Formula & Symmetry & measured & Theory & Result \\
\hline
Ta3Si2 & P4/mbm & - & DFT-r2SCAN & volume 15.6 Å³/atom \\
CsAu3 & I4122 & - & DFT-r2SCAN & energy of formation -0.14 eV/atom \\
K2O & Pnma & K2O (Fm-3m): cohesive energy 789 kJ/mol (atomization enthalpy from thermochemical formation enthalpies); K2O (cubic, Fm-3m): density 2.32 g/cm³ (298 K) & r2SCAN+rVV10 & density 2.71 g/cm³; energy above competing phases 18 meV/atom; cohesive energy 2.76 eV/atom \\
Rb3ReNCl5 & P1 & - & DFT-HSE06 & calculated least direct gap 2.45 eV \\
SrCd2O3 & P-3m1 & - & a calculation of effective masses (r2SCAN on HSE06's structure, without spin-orbit coupling) & mean hole mass 1.22 mₑ; density-of-states mass of the electrons 0.25 mₑ; electron mass in the lightest direction 0.25 mₑ; electron mass in the heaviest direction 0.28 mₑ; electrons' distance to the next band at their edge 3.71 eV; density-of-states mass of the holes 5.89 mₑ \\
MgTlIn2 & P4/mmm & - & DFT-PBEsol & net moment 0.00 μB/atom \\
K2Cd(SeO3)2 & R-3m & band gap 4.77 eV (powder, UV-vis diffuse reflectance) & DFT-HSE06 & calculated band gap 5.47 eV \\
Ac2Al2I & R-3m & - & r2SCAN+rVV10 & energy of formation -0.88 eV/atom \\
Zn2Se4O9 & P-1 & - & DFT-r2SCAN & density 4.45 g/cm³; energy above competing phases 66 meV/atom; cohesive energy 3.52 eV/atom \\
NaLaRhH6 & F-43m & - & r2SCAN+rVV10, from the Fermi surface & mean plasma frequency 2.83 eV \\
calcium magnesium pyrophosphate & C2 & - & DFT-r2SCAN & calculated band gap 6.10 eV \\
1T-Nb2CS2 & - & - & r2SCAN+D3 & density 5.46 g/cm³; states at Fermi level 0.29 per eV per atom \\
Zr5Sb4 & P63/mcm & - & DFT-r2SCAN & density 7.82 g/cm³; energy above competing phases 49 meV/atom; cohesive energy 5.07 eV/atom; states at Fermi level 0.70 per eV per atom \\
Zr2ZnC & P63/mmc & - & DFT-PBEsol & density 6.51 g/cm³; states at Fermi level 0.85 per eV per atom \\
RbHg2AsBr2 & P-4m2 & - & r2SCAN+rVV10 & holes' distance to the next band at their edge 0.93 eV; electrons' least distance to the next band, among the states near their edge 2.17 eV; holes' least distance to the next band, among the states near their edge 0.56 eV; distance from the electrons' edge to the other spin's 0.00 eV; distance from the holes' edge to the other spin's 0.00 eV \\
CaPb2F6 & P-3m1 & - & DFT-r2SCAN & net moment 0.00 μB/atom \\